Computed values

With DFT (r2SCAN), we obtain for YbNiIr (Imma, orthorhombic) a V/N of 16 Å3/atom.
Calculations on Rb3LiCa2F9 (P-3m1, trigonal) with DFT (r2SCAN) yield a V/N of 16 Å3/atom.
Calculations on BaSrNI (R-3m, rhombohedral) with r²SCAN+rVV10 yield a V/N of 29 Å3/atom.
Calculations on Pb5CdTe6 (C2/m, monoclinic) with r²SCAN+rVV10 yield a V/N of 33 Å3/atom.
Calculations on Mg5Zn4 (C2/m, monoclinic) with DFT (r2SCAN) yield a V/N of 19 Å3/atom.
With DFT (r2SCAN), we obtain for CoRh5S8 (F-43m, cubic) a V/N of 17 Å3/atom.
With DFT (r2SCAN), we obtain for CePtIn (P-62m, hexagonal) a V/N of 23 Å3/atom.
Calculations on Ra2MgNpO6 (Fm-3m) with DFT (r2SCAN) yield a V/N of 15 Å3/atom.
Calculations on Ca4Bi2Te (I-42d) with r²SCAN+rVV10 yield a V/N of 31 Å3/atom.
Calculations on Y6Mg23Rh (Fm-3m, cubic) with DFT (r2SCAN) yield a V/N of 24 Å3/atom.
With DFT (r2SCAN), we obtain for CaPtIn (P-62m, hexagonal) a V/N of 22 Å3/atom. In the lab, CaPtIn (Pnma) shows a volume of 22.16 Å³/atom (diffraction).
Calculations on NaRu2(P2O7)2 (P-1) with DFT (r2SCAN) yield a V/N of 12 Å3/atom.
With DFT (r2SCAN), we obtain for La3Ni8In (R3m, rhombohedral) a V/N of 16 Å3/atom.
With DFT (r2SCAN), we obtain for ZrNb3Fe8 (R3m, rhombohedral) a V/N of 14 Å3/atom.
With DFT (r2SCAN), we obtain for SrRh3P3 (C2/m, monoclinic) a V/N of 18 Å3/atom.
With DFT (r2SCAN), we obtain for Fe3GeN (Cmcm, orthorhombic) a V/N of 11 Å3/atom.